crystal & symmetry & method & result & experiment \\
\hline
TiZrSn$_2$As$_2$ & P4mm & vdW-DF3-opt1 & DOS within ~0.2 eV of E$_F$ 0.488 states/eV per atom & - \\
BaAu & P6$_3$/mmc & vdW-DF3-opt2 & atomic volume 40 Å³/atom & BaAu (Pnma): volume 32.83 Å³/atom (diffraction) \\